DFT results

crystal  space group  system  experimental value  theory  remark  cell volume per atom [Å3/atom]
6R-CaSi2  R-3m  -  CaSi2 (P-3m1): volume = 22.25 Å³/atom (diffraction)  PBE  -  21.9
cubic SrTiO₃  -  uniaxial strain ∥ [111]: -1.5%  unstrained SrTiO3 (Pm-3m): volume = 11.91 Å³/atom (diffraction)  rigid-ion Morse (force field)  -  12.0
BaSr2Ge3O9  P4/mmm  -  -  rigid-ion Morse (force field)  -  11.5
L12 PtFe₃  -  -  volume = 14.49 Å³/atom (diffraction)  PBE  -  13.0
Hf2Ti6CN3  C2/m  -3% uniaxial strain along [100]  -  PET-MAD-S 1.6 (machine-learned potential)  -  13.3
SrMg₂Bi₂  No. 164  uniaxial strain ∥ [112̄0]: -1.2%  -  LDA  -  30.2
Cs₃FeF₅  No. 127  -  -  PBE+U  -  24.4
InGaMgO₄  No. 160  -  -  PBE  -  12.3
LiBSe2  Cm  -  -  PBE  doubtful: it relaxed to a cell whose proportions differ from the given one's by over 8%  22.6
ordered Ga₀.₅Al₀.₅N  No. 12  -  -  PET-OMat-S+D3(BJ) (machine-learned potential)  -  10.5
Hf  Im-3m  at 2 GPa  Hf (P63/mmc) at ambient pressure: volume = 22.35 Å³/atom (diffraction)  r2SCAN  -  21.6
TaNb₄CN₄  No. 38  -  -  PET-OMAD-S (machine-learned potential)  -  10.8
ordered Hf₀.₅Zr₀.₅  No. 221  -  -  PET-OMat-S (machine-learned potential)  -  22.5
Ni3Ta2O8  P-1  -  -  PBE+U  -  11.1
KMgH₃  No. 221  (001) biaxial strain, ε = -0.75%  unstrained KMgH3 (Pm-3m): volume = 13.04 Å³/atom (diffraction)  PBE  -  12.9
TlAlSSe  No. 160  (0001) biaxial strain, ε = +0.75%  -  optB88-vdW  -  23.2
WMoS3Te  P3m1  +1.5% biaxial strain in the (0001) plane  -  PBE+D3(BJ)  -  19.3
Ba₂ZrTiO₆  No. 225  (001) biaxial strain, ε = +3%  -  PBE  -  14.6
triphylite (LiFePO₄)  -  (100) biaxial strain, ε = -0.8%  unstrained LiFePO4 (Pnma): volume = 10.41 Å³/atom (293 K, diffraction)  PET-OMat-S (machine-learned potential)  not the ground state  10.7
CaCdSbI  Pmm2  at 1 GPa  -  r2SCAN  -  41.0
CrHfCN  No. 8  -  -  PBEsol  -  10.2
Al2GaAs3  I-4m2  -  -  PBE+D3  -  23.3
Zn₃SSe₂  No. 156  uniaxial strain ∥ [11̄00]: +0.5%  -  PBEsol  -  21.4
CrMnSi2  P21  +2% uniaxial strain along [010]  -  PBE  -  12.0